How well do first-principles methods describe CsHIF7 (P-1)?

### Volume
| source | value | notes |
|---|---|---|
| PBEsol | 17.09 Å³/atom | calculated |
| r2SCAN | 16.59 Å³/atom | calculated |
| HSE06 | 18.13 Å³/atom | calculated |
| PBE | 18.59 Å³/atom | calculated |
| PET-MAD-S 1.6 (machine-learned potential) | 16.41 Å³/atom | calculated |
| lab | 16.32 Å³/atom | 120 K, diffraction |